Al₃GaP₃As (Cm, monoclinic), +2% (001) biaxial strain by GFN1-xTB (tight binding) → mean atomic volume 22.2 Å^3/atom
pyrite-type PdSe₂, +1.5% (010) biaxial strain by rev-vdW-DF2 → mean atomic volume 20.3 Å^3/atom; vs experiment: unstrained PdSe2 (Pbca): volume = 21.20 Å³/atom (diffraction)
ZnCu₅O₆ (Amm2, orthorhombic) by PBEsol → mean atomic volume 10.6 Å^3/atom
CuPt-ordered GaAlAs2 (R3m) by PBEsol+D3(BJ) → mean atomic volume 22.4 Å^3/atom
PtPdNi2 (R3m) by PBE → mean atomic volume 13.5 Å^3/atom
Zn₅Ca (P6/mmm, hexagonal) by rSCAN → mean atomic volume 16.9 Å^3/atom
ZrO2 (Pca21), +1.2% uniaxial strain along [100] by LDA → mean atomic volume 11.1 Å^3/atom; vs experiment: unstrained ZrO2 (Pca21): volume = 11.28 Å³/atom (diffraction)
AlTaO4 (I-4m2) by LDA → mean atomic volume 11.3 Å^3/atom; vs experiment: AlTaO4 (C2/m): volume = 11.73 Å³/atom (diffraction)
CoNiGeSi (Pmc21), -2.25% biaxial strain in the (100) plane by PBE → mean atomic volume 12.6 Å^3/atom
Ti₄C₃ (R3m, rhombohedral), uniaxial [0001] strain of +1% by GFN1-xTB (tight binding) → mean atomic volume 11.1 Å^3/atom
Ga₂TlP₃ (I4̄m2, tetragonal) by PET-OMat-S (machine-learned potential) → mean atomic volume 23.2 Å^3/atom
Lu2CaS4 (Fd-3m) by PET-OMAD-S+D3(BJ) (machine-learned potential) → mean atomic volume 24.3 Å^3/atom; vs experiment: Lu2CaS4 (Pnma): volume = 22.62 Å³/atom (diffraction)
cubic HfO₂ by PBE → mean atomic volume 10.8 Å^3/atom; vs experiment: volume = 11.15 Å³/atom (diffraction)
NaCl-type AgF by PBEsol → mean atomic volume 14.5 Å^3/atom; vs experiment: volume = 14.89 Å³/atom (diffraction)
Si₂GeO₆ (C222, orthorhombic) by PBEsol → mean atomic volume 14.7 Å^3/atom
CdCu₂GeTe₄ (I4̄, tetragonal), -0.75% (110) biaxial strain by PBE → mean atomic volume 29.4 Å^3/atom
anatase (TiO₂) by Buckingham (force field) → mean atomic volume 11.3 Å^3/atom; vs experiment: volume = 12.01 Å³/atom (diffraction)
InBAl₂Sb₄ (Pmm2, orthorhombic) by PBEsol → mean atomic volume 27.2 Å^3/atom
post-spinel Mn₂NaO₄ by PBE+U → mean atomic volume 10.6 Å^3/atom
NiPd₂Co (P2/m, monoclinic) by PBEsol → mean atomic volume 12.7 Å^3/atom
chalcopyrite GaCuTe₂ (I4̄2d, tetragonal) by PET-OMat-S+D3(BJ) (machine-learned potential) → mean atomic volume 26.9 Å^3/atom
VCuNa₃O₄ (Cmcm, orthorhombic) by PBE+U → mean atomic volume 14.2 Å^3/atom
TaN (P6₃/mmc, hexagonal), -1.5% (0001) biaxial strain by r²SCAN+rVV10 → mean atomic volume 10.5 Å^3/atom; vs experiment: unstrained TaN (P63/mmc): volume = 9.89 Å³/atom (diffraction)
CoCdO₂ (P4̄m2, tetragonal), uniaxial [110] strain of +0.5% by PBEsol → mean atomic volume 13.4 Å^3/atom